crystal; symmetry; functional; remark; result; observed
MgBeSe2; I-42d, No. 122; HSE; -; "calculated minimum direct band gap 3.65 eV; calculated electronic band gap Eg with SOC included 3.52 eV"; -
paralstonite BaCa(CO3)2; -; HSE; -; calculated minimum direct band gap 6.10 eV; -
SrHfO3; Pnma; HSE; -; calculated minimum direct band gap 5.86 eV; SrHfO3 (Pnma): band gap = 6.1 eV (film, spectroscopic ellipsometry)
NaCuTe2; P21/c, No. 14; HSE; -; "calculated minimum direct band gap 1.01 eV; calculated electronic band gap Eg with SOC included 0.62 eV"; -
CaInI3; Cmcm, No. 63; HSE; -; calculated minimum direct band gap 3.80 eV; -
Cs2NaTbCl6; Fm-3m, No. 225; HSE; 4f levels left out; calculated minimum direct band gap 6.55 eV; -
Bi3SbS6; Pmc21, No. 26; HSE; -; calculated minimum direct band gap 1.87 eV; -
Cu2CdSiTe2Se2; Fmm2; HSE; -; "calculated minimum direct band gap 1.18 eV; calculated electronic band gap Eg with SOC included 1.05 eV"; -
InGaSnO5; P2/m, No. 10; HSE; -; "calculated minimum direct band gap 3.29 eV; calculated electronic band gap Eg with SOC included 3.29 eV; crystal density 6.22 g/cm3; decomposition energy (negative if stable) 9 meV/atom"; -
HoP5; P21/m, No. 11; HSE; 4f levels left out; "calculated minimum direct band gap 1.35 eV; calculated electronic band gap Eg with SOC included 0.67 eV"; -
alpha-Ag3VO4; -; HSEsol; -; "calculated minimum direct band gap 2.46 eV; crystal density 6.38 g/cm3; decomposition energy (negative if stable) -43 meV/atom"; -
LiAlTe2; I-42d, No. 122; r²SCAN+rVV10; -; calculated minimum direct band gap 2.67 eV; -